1. beta-PbO (Pbcm): r2SCAN and r2SCAN+rVV10 static dielectric constant κ 75 [experiment: static permittivity = 25.9 (β-PbO massicot, orthorhombic)]
2. As8Te9 (R-3m): r2SCAN+rVV10 N(EF) including spin-orbit coupling 0.03 per eV per atom
3. Lu4O9Sr3 (R3, No. 146), evaluated at temperature T = 600 K: r2SCAN κph ∥ a 2.2 W/mK, b-axis lattice thermal conductivity 2.2 W/mK, c-axis lattice thermal conductivity 2.3 W/mK
4. Bi2Te3 (P-3m1, No. 164): r2SCAN+rVV10 and r2SCAN Raman shift Δν̃ of the most intense peak 106 cm^-1, area percentage of the strongest Raman peak 39, differential Raman cross section per unit volume of the strongest line 91000 ×10⁻⁹ per cm per sr, spectrally integrated Raman efficiency (all bands) 240000 ×10⁻⁹ per cm per sr, average electronic dielectric constant 19.85 [experiment: Bi2Te3 (R-3m): electronic permittivity = 85 (single crystal, in the basal plane, infrared optics)]